compound; space group; system; functional; remark; result; lab value
InAuTe2; -; neutral Te_In in a sheet, 32-atom simulation cell; r2SCAN; -; "calculated widest gap near the Fermi level 0.654 eV; calculated gap between filled and empty levels 0.654 eV"; -
Ni2BaAs2O8; R-3, No. 148; In_Ni, 1 in every 8 substituted; HLE16; -; "calculated widest gap near the Fermi level 1.196 eV; calculated gap between filled and empty levels 0.000 eV"; -
ordered In0.5Al0.5P0.75As0.25; Cmm2, No. 35; neutral Al_In, 32-atom simulation cell; PBEsol; -; "calculated widest gap near the Fermi level 1.214 eV; calculated gap between filled and empty levels 1.214 eV"; -
ZnLaPO; R-3m, No. 166; Mg_Zn, 1 in every 8 substituted; HSE06; -; "calculated widest gap near the Fermi level 2.135 eV; calculated gap between filled and empty levels 2.135 eV"; "undoped ZnLaPO (phase not stated): optical gap = 1.7 eV (direct allowed; weak absorption tail below 3 eV, assigned with bulk data and calculations, optical absorption)"
Ge4Si3; Imm2; In substituting for Si (site 6 of 6), 1 in 12; r2SCAN; -; "calculated widest gap near the Fermi level 0.239 eV; calculated gap between filled and empty levels 0.000 eV"; -
Co3Se4O10Cl2; C2/m, No. 12; neutral V_O (site 2 of 3), 38-atom simulation cell; r2SCAN+rVV10; -; "calculated widest gap near the Fermi level 0.911 eV; calculated gap between filled and empty levels 0.911 eV"; -
MgCd4Zn3S8; Pm; neutral S vacancy (site 3 of 8), 32-atom cell; DD-r2SCANH; -; "calculated widest gap near the Fermi level 2.748 eV; calculated gap between filled and empty levels 2.748 eV"; -
AlGa2B2P5; Cm, No. 8; Ge_Ga (site 2 of 2), 1 in every 10 substituted; HSE06; -; "calculated widest gap near the Fermi level 1.301 eV; calculated gap between filled and empty levels 0.000 eV"; -
TiCu2Ag2S4; I-42m, No. 121; -; r2SCAN; -; "calculated widest gap near the Fermi level 1.733 eV; calculated gap between filled and empty levels 1.733 eV"; -
Ba2H3Br; P-3m1, No. 164; O_H (12-fold site), with 3.7% oxygen; PBEsol; -; "calculated widest gap near the Fermi level 2.069 eV; calculated gap between filled and empty levels 0.000 eV"; -
ordered RbSr0.5Ca0.5As; P-4m2, No. 115; S_As, 1 in every 8 substituted; HSE06; -; "calculated widest gap near the Fermi level 1.351 eV; calculated gap between filled and empty levels 0.000 eV"; -
Sn2Cs2O3; R-3m, No. 166; neutral V_O, 28-atom simulation cell; HSE06; -; "calculated widest gap near the Fermi level 0.849 eV; calculated gap between filled and empty levels 0.849 eV"; -
Cd5MgTe6; P2, No. 3; neutral Mg_i, 24-atom simulation cell; HSE06; -; "calculated widest gap near the Fermi level 1.521 eV; calculated gap between filled and empty levels 0.000 eV"; -
Bi2Ge3O9; P63/m, No. 176; Se_O (next to 1 Ge), 1 in every 18 substituted; HSE06; -; "calculated widest gap near the Fermi level 4.056 eV; calculated gap between filled and empty levels 4.056 eV"; -
ordered AlP0.125As0.625Sb0.25; Pm, No. 6; neutral V_Al (site 8 of 8), 48-atom simulation cell; HSE06; doubtful: a missing or small moment may come from starting with too little spin, or none; "calculated widest gap near the Fermi level 1.362 eV; calculated gap between filled and empty levels 0.000 eV"; -
PdFeCl4; I-4; neutral Pd vacancy, 24-atom cell; B3PW91; -; "calculated widest gap near the Fermi level 0.764 eV; calculated gap between filled and empty levels 0.764 eV; net spin moment of the cell 18 μB; largest spin moment on one atom 3.876 μB"; -
Nb2Cu3O8; P-1, No. 2; -; PBE0; "not the ground state; doubtful"; calculated widest gap near the Fermi level 3.680 eV; Nb2Cu3O8 (P-1): band gap = 2.5 eV (film, 145 nm, 295 K, UV-vis absorption edge)
SrTi2O5; C2; -; HSE06; -; "calculated widest gap near the Fermi level 3.673 eV; calculated gap between filled and empty levels 3.673 eV"; -
ZnLi2GeS4; Pc, No. 7; Al_Ge, 1 in every 8 substituted; vdW-DF2; -; "calculated widest gap near the Fermi level 2.751 eV; calculated gap between filled and empty levels 0.000 eV"; undoped ZnLi2GeS4 (β, monoclinic, Pc): band gap = 3.49 eV
In2Te3; P1, No. 1; -; DD-RSH-CAM; doubtful: the step to a band edge, which was taken from another method's bands, may not hold here; "calculated widest gap near the Fermi level 0.793 eV; calculated gap between filled and empty levels 0.793 eV"; In2Te3 (sphalerite, high-temperature, F-43m): band gap = 1.0 eV (298 K, approximate)
ordered Sn0.4Ge0.6Se0.2Te0.8; Cm, No. 8; neutral V_Te (site 3 of 4), 30-atom simulation cell; HSE06; -; "calculated widest gap near the Fermi level 0.308 eV; calculated gap between filled and empty levels 0.000 eV"; -
ordered PbS0.75Se0.25; Pmm2, No. 25; neutral Se_S (site 1 of 2), 32-atom simulation cell; HSE06; -; "calculated widest gap near the Fermi level 0.873 eV; calculated gap between filled and empty levels 0.873 eV"; -
V3Ba2O9; P21, No. 4; -; HSE06; doubtful; calculated widest gap near the Fermi level 2.888 eV; -
ordered PbS0.5Se0.25Te0.25; Pm, No. 6; neutral V_S (site 1 of 2), 32-atom simulation cell; HSE06; -; "calculated widest gap near the Fermi level 0.440 eV; calculated gap between filled and empty levels 0.440 eV"; -
Al2GaYN4; Pm, No. 6; neutral V_N (next to 1 Al, 2 Ga and 1 Y), 32-atom simulation cell; DD-r2SCANH; doubtful; calculated widest gap near the Fermi level 1.388 eV; -
V3LiO8; P21/m, No. 11; neutral O_i, 48-atom simulation cell; HSE06; -; "calculated widest gap near the Fermi level 2.313 eV; calculated gap between filled and empty levels 2.313 eV"; -
Tl5F3Br2; C2/m, No. 12; Cl_F (4-fold site), 1 in every 9 substituted; r2SCAN; -; "calculated widest gap near the Fermi level 2.563 eV; calculated gap between filled and empty levels 2.563 eV"; -
CdRb2SbH; P21/m, No. 11; -; r2SCAN0; -; "calculated widest gap near the Fermi level 2.790 eV; calculated gap between filled and empty levels 2.790 eV"; -
Bi2ScSbSe6; -; P_Se (site 2 of 6) in a sheet, 1 in every 24 substituted; HISS; -; "calculated widest gap near the Fermi level 1.156 eV; largest spin moment on one atom 0.223 μB"; -
ordered Mg0.25Zn0.75S0.5Se0.5; P3m1, No. 156; -; DD-RSH-CAM; -; "calculated widest gap near the Fermi level 3.305 eV; calculated gap between filled and empty levels 3.305 eV"; -
chalcopyrite MgSiAs2; -; -; SCAN+rVV10; -; "calculated widest gap near the Fermi level 1.462 eV; calculated gap between filled and empty levels 1.462 eV"; optical gap = 1.83 eV (at an unstated temperature)
MgPSe3; -; two-dimensional crystal; HSE06; -; "calculated widest gap near the Fermi level 3.060 eV; calculated gap between filled and empty levels 3.060 eV"; -